HSE06+D3 run on monoclinic Eu2W3O12 [C2/c] (remark: D3 may have made this false) finished: calculated least direct gap = 3.48 eV
DFT (PBE) run on chalcopyrite CuAlS2 finished: lattice constant a = 5.333 Å, lattice constant c = 10.559 Å [measured: a = 5.323, c = 10.44 Å (chalcopyrite, 298 K)]
r2SCAN+D3 run on hexagonal CeNi2Al3 [P6/mmm] finished: formation energy = -0.60 eV per atom
TASK run on B1 BaTe, geometry optimized at the r²SCAN+rVV10 level finished: calculated least direct gap = 3.36 eV
HSEsol run on orthorhombic Cs3Cu2I5 [Pnma] finished: volume = 41.6 Å³ per atom [measured: volume 42.57 Å³/atom (diffraction)]
revTPSS run on Pt [Fm-3m] finished: lattice constant a = 3.915 Å [measured: a = 3.923 Å (fcc, 298 K, X-ray diffraction)]
DFT (PBE) run on AlB2-type HfB2 [P6/mmm] finished: lattice constant a = 3.146 Å, lattice constant c = 3.493 Å [measured: a = 3.14, c = 3.47 Å (C32)]
DFT (PBEsol) run on monoclinic MgGa2S4 [C2/c] finished: lattice constant a = 12.765 Å, lattice constant b = 22.573 Å, lattice constant c = 6.375 Å, cell angle β = 108.58 degrees
DD-RSH-CAM with spin-orbit coupling run on 1:2 ordered perovskite Ba3MgTa2O9, structure relaxed at the r²SCAN level finished: calculated band gap = 6.04 eV
BLYP run on antifluorite Mg2Si finished: static dielectric constant = 25.7 [measured: static permittivity 20]
r2SCAN+rVV10 run on baghdadite (Ca3ZrSi2O9) finished: cohesive energy = 6.64 eV per atom
DFT (r2SCAN) run on cubic SrTiO3 (remark: of the electrons alone, at long wavelengths) finished: refractive index = 2.37, birefringence = 0.000 [measured: refractive index 2.41 (cubic, 298 K); SrTiO3 (phase not stated): size of the birefringence 0.0024 (single crystal, fully 18O-substituted, approximate low-temperature maximum, under 1.40 kV/cm along [110], rotating analyzer)]
BLYP run on monoclinic MoOCl2 [C2/m] (remark: it relaxed far from the starting structure) finished: lattice constant a = 22.300 Å, lattice constant b = 3.808 Å, lattice constant c = 6.726 Å, cell angle β = 101.20 degrees [measured: a = 12.721, b = 3.755, c = 6.524 Å (monoclinic NbOCl2-type layered, on the paper's own axes)]
r2SCAN0 run on monoclinic CuF2 finished: calculated band gap = 6.26 eV
r2SCAN+rVV10 run on frohbergite (FeTe2) finished: volume = 20.9 Å³ per atom [measured: volume 21.44 Å³/atom (diffraction)]
revTPSS run on kesterite Cu2ZnGeS4 finished: lattice constant a = 5.319 Å, lattice constant c = 10.555 Å [measured: a = 5.342, c = 10.51 Å (X-ray diffraction)]
SCAN run on chalcopyrite AgAlSe2 [I-42d] finished: lattice constant a = 5.976 Å, lattice constant c = 10.929 Å [measured: a = 5.968, c = 10.77 Å (chalcopyrite, 298 K)]
BEEF-vdW run on C15 ZrCo2 [Fd-3m] finished: lattice constant a = 6.950 Å [measured: a = 6.901 Å (MgCu2 (C15) type)]
LAK run on tetragonal ZrAu2 [I4/mmm] finished: spin moment of Zr = 0.23 μB
B3LYP run on tetragonal EuSe2 [I4/mcm] finished: net magnetic moment = 2.33 μB per atom [measured: saturation moment per atom 2.333 μB (tetragonal, single crystal, in a saturating field, 2 K, isothermal magnetisation)]
r2SCANh run on Cr [Im-3m] finished: bulk modulus = 108 GPa [measured: bulk modulus 160.2 GPa]
DFT (PBEsol) run on spinel ZnMn2O4 (remark: in its own antiferromagnetic order) finished: net magnetic moment = 0.00 μB per atom
r2SCANh run on orthorhombic Cr2SiO4 [Fddd] finished: spin moment of Cr = 2.98 μB
revPBE+D3 run on trigonal Pb5Ge3O11 [P3] (remark: D3 may have made this false) finished: isotropic shear modulus = 22.6 GPa, isotropic Young's modulus = 56.8 GPa, isotropic Poisson's ratio = 0.257, elastic constant C11 = 67.3 GPa, elastic constant C12 = 24.0 GPa, elastic constant C13 = 19.6 GPa [measured: shear modulus 23.82 GPa (trigonal, single crystal, 298 K, Hill average of single-crystal constants, adiabatic, ultrasonic pulse), Poisson's ratio 0.249 (trigonal, single crystal, 298 K, Hill average of single-crystal constants, adiabatic, ultrasonic pulse), C11 68 GPa (298 K, ultrasonic), C12 25.7 GPa (298 K, ultrasonic), C13 18.9 GPa (298 K, ultrasonic)]